{"formula": "PtNi₃(10-10) slab", "sg": "R-3m, no. 166", "case": "6.8 Å thick layer", "xc": "r2SCAN", "magnetization M [Bohr magnetons per atom]": 0.7}
{"formula": "B2 PdIn", "case": "aluminum substitutional on indium (Al_In), 1/16 substitution", "xc": "vdW-DF2", "N(E) within ~0.4 eV of EF [states/eV per atom]": 0.378}
{"formula": "BaMgAu", "case": "(101) film, about 12 Å thick (on the ordered crystal's own axes)", "xc": "HSE06", "N(E) within ~0.2 eV of EF [states/eV per atom]": 0.593}
{"formula": "Sc₃In₃Ga₂N₈", "sg": "Cm, no. 8", "case": "neutral gallium-on-indium antisite (Ga_In) (site 3 of 3), 48-site supercell, all Δμ = 0 relative to the elemental phases", "xc": "r2SCAN+rVV10", "E_f [eV]": -0.5}
{"formula": "SrAuSbSe₃", "sg": "P2₁/m, no. 11", "case": "neutral gold vacancy (V_Au), 24-site supercell, all Δμ = 0 relative to the elemental phases", "xc": "MACE-MPA-0 (machine-learned potential)", "E_f [eV]": 0.3}
{"formula": "MgZn5S5Se", "sg": "Pm", "case": "neutral S vacancy (site 5 of 5), 24-atom cell, from the pure elements", "xc": "r2SCAN", "E_f [eV]": 4.1}
{"formula": "Pd5Cu2Sb", "sg": "C2/m", "case": "neutral Cu vacancy, 32-atom cell, from the pure elements", "xc": "PBEsol", "E_f [eV]": 1.2}
{"formula": "In2AlNAs2", "sg": "P3m1", "case": "(11-20) surface, 3.9 Å film", "xc": "PBEsol", "E_vac − E_CBM [eV]": 3.8}
{"formula": "Nb₄AgSnC₂(11-20) slab", "sg": "P-6m2, no. 187", "case": "7.9 Å thick layer", "xc": "r2SCAN+D3(BJ)", "N(E) within ~0.2 eV of EF [states/eV per atom]": 0.565}
{"formula": "Fe₄Sb₄Se₃S", "sg": "P1, no. 1", "xc": "MACE-MPA-0 (machine-learned potential)", "ΔHf [eV atom⁻¹]": -0.3}
{"formula": "Pb6SeS2Br6", "sg": "C2/m", "xc": "rev-vdW-DF2", "orientationally averaged effective hole mass (harmonic average) [m0]": 0.509}
{"formula": "PtCuAl₄", "sg": "C2/m, no. 12", "xc": "r2SCAN+D3(BJ)-ATM", "average volume per atom [Å³ per atom]": 16}
{"formula": "CaZnGe", "sg": "P-6m2", "case": "(11-20) surface, 4.2 Å film", "xc": "LDA", "N(E) within ~0.2 eV of EF [states/eV per atom]": 0.278}
{"formula": "Ti4CSb2", "sg": "I4/mmm", "xc": "MS-PBEl", "N(E) within ~0.2 eV of EF [states/eV per atom]": 0.901}
{"formula": "WAlSe₄", "sg": "C2/m, no. 12", "xc": "SG4", "calculated bandgap [eV]": 0.0}
{"formula": "CaNbO₃(11-20) slab", "sg": "R3c, no. 161", "case": "5.6 Å thick layer", "xc": "r2SCAN+D3(BJ)-ATM", "N(E) within ~0.2 eV of EF [states/eV per atom]": 0.564}
{"formula": "TaRh8", "sg": "I4/mmm", "xc": "PBEsol", "average volume per atom [Å³ per atom]": 14}
{"formula": "ScNiGa₂(001) slab", "sg": "Cmcm, no. 63", "case": "12.8 Å thick layer", "xc": "SevenNet-l3i5 (machine-learned potential)", "surface energy per unit area [J/m²]": 1.2}
{"formula": "LaYIrGa", "sg": "Amm2", "xc": "HSE06", "N(E) within ~0.2 eV of EF [states/eV per atom]": 0.630, "average vF [10⁵ m/s]": 4.125}
{"formula": "Ru₃Sn₇", "sg": "Im-3m, no. 229", "case": "antimony substitutional on tin (Sb_Sn) (4-fold site), 1/28 substitution", "xc": "PET-OMat-S (machine-learned potential)", "substitution energy E_sub [eV]": 0.0}
{"formula": "SrNi₂Sb₂(100) slab", "sg": "P4/nmm, no. 129", "case": "8.9 Å thick layer", "xc": "PBEsol", "surface energy per unit area [J/m²]": 0.8}
{"formula": "Hf₃ZrFe₄(110) slab", "sg": "P4/mmm, no. 123", "case": "6.6 Å thick layer", "xc": "MACE-MPA-0 (machine-learned potential)", "surface energy per unit area [J/m²]": 1.9}
{"formula": "Zr₄CoPd(101) slab", "sg": "P4/mcc, no. 124", "case": "8.2 Å thick layer", "xc": "r2SCAN", "N(E) within ~0.2 eV of EF [states/eV per atom]": 1.038}
{"formula": "HfZrSe₃Te", "sg": "C2/m, no. 12", "case": "atomically thin sheet, N = 3 layers", "xc": "r2SCAN-L", "ionisation energy [eV]": 5.3}
{"formula": "Al₂B₂PSb₃", "sg": "P1, no. 1", "xc": "r2SCAN", "average volume per atom [Å³ per atom]": 21}
{"formula": "SrNiIn₄(110) slab", "sg": "Cmcm, no. 63", "case": "12.9 Å thick layer", "xc": "r2SCAN", "N(E) within ~0.2 eV of EF [states/eV per atom]": 0.421}
{"formula": "Y₂C(001) slab", "sg": "Fd-3m, no. 227", "case": "7.7 Å thick layer", "measured": "Y2C (R-3m): work function 2.9 eV (polycrystal, photoelectron spectroscopy)", "xc": "PBEsol", "electron work function [eV]": 2.8}
{"formula": "ZrPtS₃Te", "sg": "P3m1, no. 156", "case": "neutral sulfur-on-tellurium antisite (S_Te), 24-atom simulation cell", "xc": "HISS", "calculated largest energy gap near the Fermi level [eV]": 0.975, "calculated energy gap between occupied and unoccupied states [eV]": 0.975}
{"formula": "SrPuO₄", "sg": "R-3m, no. 166", "case": "neutral oxygen vacancy (V_O) (10-fold site), 24-atom simulation cell", "xc": "PBEsol", "total spin magnetic moment of the cell [μB]": 10, "maximum local spin moment [μB]": 2.502}
{"formula": "Cs₃Rb₃Bi₂", "case": "(11-20) slab, ca. 10 Å thick, outermost cesium exchanged for potassium", "xc": "PBEsol", "calculated bandgap [eV]": 0.0}
{"formula": "Li2HgSiSe4", "sg": "I-42m", "xc": "DD-PBE0", "calculated largest energy gap near the Fermi level [eV]": 2.287, "calculated energy gap between occupied and unoccupied states [eV]": 2.287}
{"formula": "HfTaV₂S₈", "sg": "P2/m, no. 10", "case": "atomically thin sheet, 1-layer", "xc": "rev-vdW-DF2", "ΔHf [eV atom⁻¹]": -1.1}